At the r2SCAN meta-GGA level, the Th-Pd-Al compound ThPdAl (space group P6̄2m) shows an electrical resistivity due to phonon scattering at 300 K in the direction of highest conductivity, calculated with r²SCAN of 29.16 micro-ohm cm.
According to r2SCAN meta-GGA, the Li-Ca-Ga compound LiCaGa₃ (space group R3̄m) has an electrical resistivity due to phonon scattering at 300 K in the direction of highest conductivity, calculated with r²SCAN of 53.23 micro-ohm cm, a maximum-to-minimum directional resistivity ratio from the r²SCAN functional of 1.42, a r2SCAN electron-phonon resistivity at 77 K in the Ziman approximation of 9.42 micro-ohm cm, a temperature coefficient of resistivity (TCR) due to electron-phonon scattering at 300 K, calculated with r2SCAN of 0.362 % per K, a Drude momentum relaxation time at T = 300 K calculated with r²SCAN of 21.5 fs and a ħω_p (r²SCAN) of 1.96 eV.
According to r2SCAN meta-GGA, the lithium cerium beryllium boride Li₃Ce₃BeB₂ (space group P6̄2m) has an electrical resistivity due to phonon scattering at 300 K in the direction of highest conductivity, calculated with r²SCAN of 168.57 micro-ohm cm, a maximum-to-minimum directional resistivity ratio from the r²SCAN functional of 1.9, a r2SCAN electron-phonon resistivity at 77 K in the Ziman approximation of 40.88 micro-ohm cm, a temperature coefficient of resistivity (TCR) due to electron-phonon scattering at 300 K of 0.37 % per K, a Drude momentum relaxation time at T = 300 K calculated with r²SCAN of 4.6 fs and a ħω_p (r²SCAN) of 2.07 eV.
According to r2SCAN meta-GGA, the Y-Cd-In compound YCd₂In (space group P4/mmm) has an electrical resistivity due to phonon scattering at 300 K in the direction of highest conductivity, calculated with r²SCAN of 19.07 micro-ohm cm, a maximum-to-minimum directional resistivity ratio from the r²SCAN functional of 1.08, a r2SCAN electron-phonon resistivity at 77 K in the Ziman approximation of 4.21 micro-ohm cm, a temperature coefficient of resistivity (TCR) due to electron-phonon scattering at 300 K, calculated with r2SCAN of 0.34 % per K, a Drude momentum relaxation time at T = 300 K calculated with r²SCAN of 7.7 fs and a ħω_p (r²SCAN) of 5.66 eV.
According to r2SCAN meta-GGA, Zr6TcAs2 (space group P-62m) has an electrical resistivity due to phonon scattering at 300 K in the direction of highest conductivity, calculated with r²SCAN of 72.85 micro-ohm cm, a maximum-to-minimum directional resistivity ratio from the r²SCAN functional of 4.53, a r2SCAN electron-phonon resistivity at 77 K in the Ziman approximation of 28.01 micro-ohm cm, a temperature coefficient of resistivity (TCR) due to electron-phonon scattering at 300 K, calculated with r2SCAN of 0.352 % per K, a Drude momentum relaxation time at T = 300 K calculated with r²SCAN of 4.5 fs and a ħω_p (r²SCAN) of 2.68 eV.
At the r2SCAN meta-GGA level, the sodium palladium hydride NaPdH₃ (space group Pm3̄m) shows an electrical resistivity due to phonon scattering at 300 K in the direction of highest conductivity, calculated with r²SCAN of 2.27 micro-ohm cm, a maximum-to-minimum directional resistivity ratio from the r²SCAN functional of 1, a r2SCAN electron-phonon resistivity at 77 K in the Ziman approximation of 0.10 micro-ohm cm, a temperature coefficient of resistivity (TCR) due to electron-phonon scattering at 300 K, calculated with r2SCAN of 0.879 % per K, a Drude momentum relaxation time at T = 300 K calculated with r²SCAN of 46.2 fs and a ħω_p (r²SCAN) of 6.84 eV.
At the r2SCAN meta-GGA level, the zirconium beryllium carbide ZrBeC (space group P6̄m2) shows an electrical resistivity due to phonon scattering at 300 K in the direction of highest conductivity, calculated with r²SCAN of 8.60 micro-ohm cm, a maximum-to-minimum directional resistivity ratio from the r²SCAN functional of 1.13, a r2SCAN electron-phonon resistivity at 77 K in the Ziman approximation of 0.52 micro-ohm cm, a temperature coefficient of resistivity (TCR) due to electron-phonon scattering at 300 K, calculated with r2SCAN of 0.50 % per K, a Drude momentum relaxation time at T = 300 K calculated with r²SCAN of 66.2 fs and a ħω_p (r²SCAN) of 2.82 eV.
At the r2SCAN meta-GGA level, AlB2-type Al₂Th shows an electrical resistivity due to phonon scattering at 300 K in the direction of highest conductivity, calculated with r²SCAN of 16.71 micro-ohm cm, a maximum-to-minimum directional resistivity ratio from the r²SCAN functional of 1.49, a r2SCAN electron-phonon resistivity at 77 K in the Ziman approximation of 2.77 micro-ohm cm, a temperature coefficient of resistivity (TCR) due to electron-phonon scattering at 300 K, calculated with r2SCAN of 0.38 % per K, a Drude momentum relaxation time at T = 300 K calculated with r²SCAN of 57.6 fs and a ħω_p (r²SCAN) of 2.13 eV.
At the r2SCAN meta-GGA level, ZrSnTe (space group P4/nmm) shows an electrical resistivity due to phonon scattering at 300 K in the direction of highest conductivity, calculated with r²SCAN of 26.59 micro-ohm cm.
According to r2SCAN meta-GGA, YIn2 (space group Cmmm) has an electrical resistivity due to phonon scattering at 300 K in the direction of highest conductivity, calculated with r²SCAN of 18.69 micro-ohm cm, a maximum-to-minimum directional resistivity ratio from the r²SCAN functional of 1.6, a r2SCAN electron-phonon resistivity at 77 K in the Ziman approximation of 4.92 micro-ohm cm, a temperature coefficient of resistivity (TCR) due to electron-phonon scattering at 300 K, calculated with r2SCAN of 0.35 % per K, a Drude scattering time τ at 300 K of 10.2 fs and a ħω_p (r²SCAN) of 4.43 eV.
At the r2SCAN meta-GGA level, HfTi2Os3 (space group P4/mmm) shows an electrical resistivity due to phonon scattering at 300 K in the direction of highest conductivity, calculated with r²SCAN of 4.84 micro-ohm cm, a maximum-to-minimum directional resistivity ratio from the r²SCAN functional of 1.19, a r2SCAN electron-phonon resistivity at 77 K in the Ziman approximation of 0.61 micro-ohm cm, a temperature coefficient of resistivity (TCR) due to electron-phonon scattering at 300 K, calculated with r2SCAN of 0.384 % per K, a Drude scattering time τ at 300 K of 61.7 fs and a ħω_p (r²SCAN) of 3.94 eV.
At the r2SCAN meta-GGA level, Li2PdSi (space group F-43m) shows an electrical resistivity due to phonon scattering at 300 K in the direction of highest conductivity, calculated with r²SCAN of 9.29 micro-ohm cm, a maximum-to-minimum directional resistivity ratio from the r²SCAN functional of 1, a r2SCAN electron-phonon resistivity at 77 K in the Ziman approximation of 1.28 micro-ohm cm, a temperature coefficient of resistivity (TCR) due to electron-phonon scattering at 300 K, calculated with r2SCAN of 0.38 % per K, a Drude momentum relaxation time at T = 300 K calculated with r²SCAN of 9.0 fs and a ħω_p (r²SCAN) of 7.63 eV.
According to r2SCAN meta-GGA, TaMoAs2 (space group P-6m2) has an electrical resistivity due to phonon scattering at 300 K in the direction of highest conductivity, calculated with r²SCAN of 17.34 micro-ohm cm, a maximum-to-minimum directional resistivity ratio from the r²SCAN functional of 1.53, a r2SCAN electron-phonon resistivity at 77 K in the Ziman approximation of 3.22 micro-ohm cm, a temperature coefficient of resistivity (TCR) due to electron-phonon scattering at 300 K, calculated with r2SCAN of 0.369 % per K, a Drude momentum relaxation time at T = 300 K calculated with r²SCAN of 12.2 fs and a ħω_p (r²SCAN) of 4.21 eV.
At the r2SCAN meta-GGA level, the samarium platinum boride SmPt₃B (space group P4mm) shows an electrical resistivity due to phonon scattering at 300 K in the direction of highest conductivity, calculated with r²SCAN of 7.70 micro-ohm cm.
According to r2SCAN meta-GGA, the Sr-Pd compound Sr₂Pd (space group I4/mmm) has an electrical resistivity due to phonon scattering at 300 K in the direction of highest conductivity, calculated with r²SCAN of 13.76 micro-ohm cm, a maximum-to-minimum directional resistivity ratio from the r²SCAN functional of 1.79, a r2SCAN electron-phonon resistivity at 77 K in the Ziman approximation of 4.46 micro-ohm cm, a temperature coefficient of resistivity (TCR) due to electron-phonon scattering at 300 K, calculated with r2SCAN of 0.34 % per K, a Drude momentum relaxation time at T = 300 K calculated with r²SCAN of 24.3 fs and a ħω_p (r²SCAN) of 3.21 eV.
According to r2SCAN meta-GGA, fluorite-type niobium dihydride has an electrical resistivity due to phonon scattering at 300 K in the direction of highest conductivity, calculated with r²SCAN of 13.47 micro-ohm cm, a maximum-to-minimum directional resistivity ratio from the r²SCAN functional of 1, a r2SCAN electron-phonon resistivity at 77 K in the Ziman approximation of 1.73 micro-ohm cm, a temperature coefficient of resistivity (TCR) due to electron-phonon scattering at 300 K of 0.39 % per K, a Drude momentum relaxation time at T = 300 K calculated with r²SCAN of 9.9 fs and a ħω_p (r²SCAN) of 6.06 eV.
At the r2SCAN meta-GGA level, L12 Ir₃U shows an electrical resistivity due to phonon scattering at 300 K in the direction of highest conductivity, calculated with r²SCAN of 30.06 micro-ohm cm, a maximum-to-minimum directional resistivity ratio from the r²SCAN functional of 1, a r2SCAN electron-phonon resistivity at 77 K in the Ziman approximation of 5.37 micro-ohm cm, a temperature coefficient of resistivity (TCR) due to electron-phonon scattering at 300 K, calculated with r2SCAN of 0.35 % per K, a Drude momentum relaxation time at T = 300 K calculated with r²SCAN of 9.7 fs and a ħω_p (r²SCAN) of 4.10 eV.
According to r2SCAN meta-GGA, the Li-Ga compound Li₃Ga₂ (space group R3̄m) has an electrical resistivity due to phonon scattering at 300 K in the direction of highest conductivity, calculated with r²SCAN of 11.17 micro-ohm cm, a maximum-to-minimum directional resistivity ratio from the r²SCAN functional of 1.41, a r2SCAN electron-phonon resistivity at 77 K in the Ziman approximation of 1.77 micro-ohm cm, a temperature coefficient of resistivity (TCR) due to electron-phonon scattering at 300 K, calculated with r2SCAN of 0.38 % per K, a Drude momentum relaxation time at T = 300 K calculated with r²SCAN of 12.2 fs and a ħω_p (r²SCAN) of 5.70 eV.
According to r2SCAN meta-GGA, the Zr-Mo-Tc compound ZrMoTc₂ (space group Fm3̄m) has an electrical resistivity due to phonon scattering at 300 K in the direction of highest conductivity, calculated with r²SCAN of 13.31 micro-ohm cm, a maximum-to-minimum directional resistivity ratio from the r²SCAN functional of 1, a r2SCAN electron-phonon resistivity at 77 K in the Ziman approximation of 1.58 micro-ohm cm, a temperature coefficient of resistivity (TCR) due to electron-phonon scattering at 300 K, calculated with r2SCAN of 0.376 % per K, a Drude momentum relaxation time at T = 300 K calculated with r²SCAN of 21.0 fs and a ħω_p (r²SCAN) of 4.18 eV.
At the r2SCAN meta-GGA level, fluorite-type LaH2 (space group Fm-3m) shows an electrical resistivity due to phonon scattering at 300 K in the direction of highest conductivity, calculated with r²SCAN of 21.14 micro-ohm cm, a maximum-to-minimum directional resistivity ratio from the r²SCAN functional of 1, a r2SCAN electron-phonon resistivity at 77 K in the Ziman approximation of 3.68 micro-ohm cm, a temperature coefficient of resistivity (TCR) due to electron-phonon scattering at 300 K of 0.39 % per K, a Drude momentum relaxation time at T = 300 K calculated with r²SCAN of 14.7 fs and a ħω_p (r²SCAN) of 3.97 eV. Experiment gives LaH2 (Fm-3m) a plasma energy of 3.88 eV (film, ellipsometry).
At the r2SCAN meta-GGA level, Ir₂LaB₂C (space group I4/mmm) shows an electrical resistivity due to phonon scattering at 300 K in the direction of highest conductivity, calculated with r²SCAN of 14.06 micro-ohm cm.
According to r2SCAN meta-GGA, the lanthanum yttrium actinium antimonide LaYAc₂Sb₂ (space group P4̄m2) has an electrical resistivity due to phonon scattering at 300 K in the direction of highest conductivity, calculated with r²SCAN of 100.25 micro-ohm cm, a maximum-to-minimum directional resistivity ratio from the r²SCAN functional of 4.73, a r2SCAN electron-phonon resistivity at 77 K in the Ziman approximation of 29.93 micro-ohm cm, a temperature coefficient of resistivity (TCR) due to electron-phonon scattering at 300 K, calculated with r2SCAN of 0.341 % per K, a Drude momentum relaxation time at T = 300 K calculated with r²SCAN of 6.3 fs and a ħω_p (r²SCAN) of 2.39 eV.
At the r2SCAN meta-GGA level, L12 Pt₃Lu shows an electrical resistivity due to phonon scattering at 300 K in the direction of highest conductivity, calculated with r²SCAN of 15.34 micro-ohm cm.
According to r2SCAN meta-GGA, the yttrium magnesium nitride Y₃MgN (space group Pm3̄m) has an electrical resistivity due to phonon scattering at 300 K in the direction of highest conductivity, calculated with r²SCAN of 142.76 micro-ohm cm, a maximum-to-minimum directional resistivity ratio from the r²SCAN functional of 1, a r2SCAN electron-phonon resistivity at 77 K in the Ziman approximation of 28.34 micro-ohm cm, a temperature coefficient of resistivity (TCR) due to electron-phonon scattering at 300 K, calculated with r2SCAN of 0.35 % per K, a Drude momentum relaxation time at T = 300 K calculated with r²SCAN of 11.5 fs and a ħω_p (r²SCAN) of 1.73 eV.